Formula & Space group & System & Method & Remark & Highest zone-center phonon [cm⁻¹] & observed \\
\hline
GeSe & - & sheet & DFT (PBEsol) & without LO-TO splitting & 236 & - \\
rhombohedral hafnium nickel silicide HfNiSi$_4$ & R$\bar{3}$m & - & MACE-MPA-0 (machine-learned potential) & without LO-TO splitting & 375 & - \\
tetragonal ordered In$_{0.5}$Al$_{0.5}$P & P$\bar{4}$m2 & +1% uniaxial strain along [110] & PET-OMAD-S+D3(BJ) (machine-learned potential) & without LO-TO splitting & 425 & - \\
cubic tungsten trioxide (WO$_3$) & Pm$\bar{3}$m & -3% biaxial strain in the (110) plane, other dimensions held & DFT (PBE) & without LO-TO splitting & 704 & - \\
Al2AsSb & P-4m2 & +2% uniaxial strain along [110], other dimensions held & DFT (PBEsol) & without LO-TO splitting & 348 & - \\
tetragonal Bi1 Mg2 Rb2 Sb1 & P4mm & +2% uniaxial strain along [001] & DFT (PBE) & without LO-TO splitting & 244 & - \\
orthorhombic barium calcium zirconium oxide BaCaZr$_2$O$_6$ & Amm2 & - & rigid-ion Morse (force field) & without LO-TO splitting & 910 & - \\
trigonal potassium tellurite (K$_2$TeO$_3$) & P$\bar{3}$ & -1.5% biaxial strain in the (0001) plane & DFT (PBEsol) & without LO-TO splitting & 751 & - \\
tin selenide (SnSe) & - & two-dimensional structure & DFT-LDA & without LO-TO splitting & 200 & - \\
zinc-blende Si$_{0.5}$Ge$_{0.5}$ & - & - & DFT (PBE) & without LO-TO splitting & 400 & Si0.5Ge0.5 (diamond-type random alloy, Fd-3m): highest zone-centre phonon = 490 cm⁻¹ (film, 300 K, Raman scattering) \\
trigonal tungsten molybdenum nitride WMo$_5$N$_6$ & P$\bar{3}$m1 & - & PET-OMAD-S (machine-learned potential) & without LO-TO splitting & 631 & - \\
CsCl-type rhodium aluminide & - & - & DFT (PBE) & without LO-TO splitting & 275 & - \\
trigonal barium lead titanium oxide Ba$_2$PbTi$_3$O$_9$ & P$\bar{3}$m1 & - & MACE-MPA-0+D3(BJ) (machine-learned potential) & without LO-TO splitting & 740 & - \\
trigonal ordered Ga$_{0.25}$Al$_{0.75}$N & P3m1 & +1.5% biaxial strain in the (0001) plane & DFT (PBEsol) & without LO-TO splitting & 792 & - \\
trigonal aluminum yttrium oxide AlYO$_3$ & P3m1 & +2% biaxial strain in the (0001) plane, other dimensions held & DFT (PBEsol) & without LO-TO splitting & 732 & - \\
B2 RuAl & Pm-3m & -1.5% biaxial strain in the (111) plane & DFT (PBEsol) & without LO-TO splitting & 347 & - \\